Computed values

compound, symmetry, system, functional, mean atomic volume [Å^3/atom], experiment
FH₂K₃, Immm, pressurized to 1.5 GPa, DFT-PBEsol, 19.3, -
Sc3S4, I4/mmm, +1.6% biaxial strain in the (100) plane, DFT-HSE06, 20.1, -
PdAg, P-6m2, -, MS2, 15.6, -
yttrium scandium indium nitride YScIn₂N₄, P4mm, -, r2SCAN+D3(BJ)-ATM, 12.8, -
magnesium zinc telluride MgZnTe₂, I-42d, under biaxial strain of +0.5% in the (110) plane, HSEsol+SOC, 30.6, -
aluminum titanium tin oxide Al₄TiSnO₁₀, Amm2, -, MACE-MPA-0 (machine-learned potential), 10.9, -
Ga₃InP₂Sb₂, R3m, -, DFT (LDA), 25.0, -
AgSiP, R3m, -, PET-OMat-S+D3(BJ) (machine-learned potential), 20.0, -
Ta-Au compound TaAu₅, C2/m, -, DFT (LDA), 16.8, -
wurtzite CdSe, P63mc, -, PET-OMAD-S+D3(BJ) (machine-learned potential), 27.3, volume = 28.05 Å³/atom (diffraction)
potassium sodium gold phosphide KNa₂Au₃P₂, R-3m, -, PET-MAD-S 1.6 (machine-learned potential), 23.5, -
BeZn2O3, Imm2, -, optB86b-vdW, 10.1, -
zirconium hafnium boride ZrHf₂B₆, P6/mmm, -, mBEEF, 9.8, -
calcium silver indium selenide Ca₂AgInSe₄, I-42m, -, DFT-PBEsol, 30.7, -
In3Zn, Pm-3m, -, DFT (LDA), 21.9, -
VFeBi, P63/mmc, -, PET-OMat-S (machine-learned potential), 16.5, -
titanium ruthenium iron germanide TiRuFeGe, F-43m, [001] axis strained uniaxially by +3%, DFT-HSE06, 13.0, -
Rb-Mg-Bi compound RbMgBi, P4/nmm, -, PET-MAD-S 1.6 (machine-learned potential), 35.7, -
In₃S₅Sc₂TeY, Cm, -, MACE-MPA-0 (machine-learned potential), 26.9, -
cesium sodium indium iodide Cs₂NaInI₄, P2/m, under biaxial strain of +3% in the (001) plane, MACE-MPA-0 (machine-learned potential), 49.9, -
AlGaNP, Pmc2₁, pressurized to 6 GPa, DFT-PBEsol, 14.4, -
GePt₂SiTi₂, P-4m2, under biaxial strain of +1.2% in the (001) plane, SevenNet-l3i5 (machine-learned potential), 17.6, -
zinc cadmium indium sulfide Zn₃Cd₂In₂S₈, F222, under biaxial strain of -2.4% in the (001) plane, DFT-PBEsol, 22.1, -
GaBP2, P-4m2, -1.2% biaxial strain in the (110) plane, PET-OMat-S (machine-learned potential), 15.7, -